Simulation summary

monoclinic Mo₂HfO₈ (C2/c, No. 15), uniaxially strained by +3% along [100], zero transverse strain by DFT-PBEsol (remark: without LO-TO splitting) → highest-frequency Γ mode without LO–TO splitting 998 cm^-1
In₂RhLi (Fm3̄m, No. 225) by GAM (remark: without LO-TO splitting) → highest-frequency Γ mode without LO–TO splitting 368 cm^-1
Au4SnSiBi4 (Pm) by DFT-PBEsol (remark: without LO-TO splitting) → highest-frequency Γ mode without LO–TO splitting 315 cm^-1
ZrSrO₂Te (P4mm, No. 99) by DFT-PBEsol (remark: without LO-TO splitting) → highest-frequency Γ mode without LO–TO splitting 448 cm^-1
Pd₃Si₂ (P3̄m1, No. 164) by DFT-PBEsol (remark: without LO-TO splitting) → highest-frequency Γ mode without LO–TO splitting 299 cm^-1
Ba₃P₂ (P3̄m1, No. 164) by BEEF-vdW (remark: without LO-TO splitting) → highest-frequency Γ mode without LO–TO splitting 189 cm^-1
Mg3CdSTe3 (R3m) by DFT-PBEsol (remark: without LO-TO splitting) → highest-frequency Γ mode without LO–TO splitting 299 cm^-1
PdRuAs (F4̄3m, No. 216) by PET-OMat-S (machine-learned potential) (remark: without LO-TO splitting) → highest-frequency Γ mode without LO–TO splitting 239 cm^-1
SnCdPbSe₃ (P3m1, No. 156), in the unit cell of PbCdSnS₃ by PET-OMAD-S (machine-learned potential) (remark: without LO-TO splitting) → highest-frequency Γ mode without LO–TO splitting 195 cm^-1
Ga₂CdBa₂O₆ (C2/m, No. 12) by DFT-HSE06 (remark: without LO-TO splitting) → highest-frequency Γ mode without LO–TO splitting 753 cm^-1
ordered In₀.₂₅Ga₀.₇₅P₀.₇₅Sb₀.₂₅ (R3m, No. 160) by DFT-PBEsol (remark: without LO-TO splitting) → highest-frequency Γ mode without LO–TO splitting 358 cm^-1
La6BiPSe4 (C2/m) by PET-OMat-S (machine-learned potential) (remark: without LO-TO splitting) → highest-frequency Γ mode without LO–TO splitting 231 cm^-1
In₆NP₄As (R3, No. 146), under biaxial strain of +2% in the (0001) plane, other dimensions fixed by GFN1-xTB (tight binding) (remark: without LO-TO splitting) → highest-frequency Γ mode without LO–TO splitting 363 cm^-1
Ni₃W (Pm3̄n, No. 223) by PET-OMAD-S (machine-learned potential) (remark: without LO-TO splitting) → highest-frequency Γ mode without LO–TO splitting 411 cm^-1
AgScS₂ (P3̄m1, No. 164) by DFT-PBEsol (remark: without LO-TO splitting) → highest-frequency Γ mode without LO–TO splitting 318 cm^-1
BaO (P63/mmc) by DFT-PBEsol (remark: without LO-TO splitting) → highest-frequency Γ mode without LO–TO splitting 253 cm^-1 [experiment: BaO (Fm-3m): highest zone-centre phonon = 146 cm⁻¹ (infrared TO mode)]
CoNiO₂ (R3̄m, No. 166) by HISS (remark: without LO-TO splitting) → highest-frequency Γ mode without LO–TO splitting 819 cm^-1
ZnPtTi (Cmcm, No. 63) by HSE03 (remark: without LO-TO splitting) → highest-frequency Γ mode without LO–TO splitting 268 cm^-1
ZnCdHg2SeTe3 (Pmm2) by DFT-HSE06 (remark: without LO-TO splitting) → highest-frequency Γ mode without LO–TO splitting 175 cm^-1
Y₂Si₃ (Imm2, No. 44) by DFT-PBEsol (remark: without LO-TO splitting) → highest-frequency Γ mode without LO–TO splitting 449 cm^-1
AgTa₃ (Pm3̄n, No. 223) by EAM (force field) (remark: without LO-TO splitting) → highest-frequency Γ mode without LO–TO splitting 200 cm^-1
Rh10SnPb (C2/m), +1% uniaxial strain along [100] by PET-OMat-S (machine-learned potential) (remark: without LO-TO splitting) → highest-frequency Γ mode without LO–TO splitting 212 cm^-1
Al₂InYN₄ (I4̄, No. 82), under biaxial strain of +1.5% in the (001) plane by PET-OMAD-S+D3(BJ) (machine-learned potential) (remark: without LO-TO splitting) → highest-frequency Γ mode without LO–TO splitting 682 cm^-1
Zr₂Te₃SeCl₄ (Cm, No. 8) by DFT-r2SCAN (remark: without LO-TO splitting) → highest-frequency Γ mode without LO–TO splitting 279 cm^-1